When unstrained SnSe (orthorhombic GeS type, Pnma) is measured, the band gap is 0.9 eV. Calculations on rock-salt SnSe (+1.5% biaxial strain in the (001) plane) with r2SCAN yield a calculated energy band gap of 0.0 eV.
Calculations on ordered In0.5Ga0.5AlO3 [No. 146] (+1.6% biaxial strain in the (0001) plane) with HSE06@PBE yield a calculated energy band gap of 4.3 eV.
Experimentally, MgO (Fm-3m) has a band gap of 7.7 eV (approximate). Calculations on MgO [No. 216] with GW (G0W0 from PBEsol) yield a calculated energy band gap of 5.8 eV.
With HSE06@PBE, we obtain for AlTaO4 [Cmmm] (+1.8% shear strain between [100] and [001]) a calculated energy band gap of 3.7 eV.
With rSCAN, we obtain for Rb2SbNbO6 [No. 225] a calculated energy band gap of 2.5 eV.
As measured, Si0.5Ge0.5 (alloy, amorphous) has an optical gap of 1.45 eV (film, hydrogenated a-Si,Ge:H, about 50 at.% Ge, glow discharge, Tauc plot). With HSE06, we obtain for ordered Si0.5Ge0.5 [No. 186] (-4.5% biaxial strain in the (11-20) plane) a calculated energy band gap of 0.0 eV.
With PBEsol, we obtain for SnSe2O6 [No. 205] (+1.5% uniaxial strain along [001]) a calculated energy band gap of 2.9 eV.
As measured, BeO (P63mc) has a band gap of 10.6 eV (wurtzite). Calculations on wurtzite BeO [No. 186] with HSE06 yield a calculated energy band gap of 9.5 eV.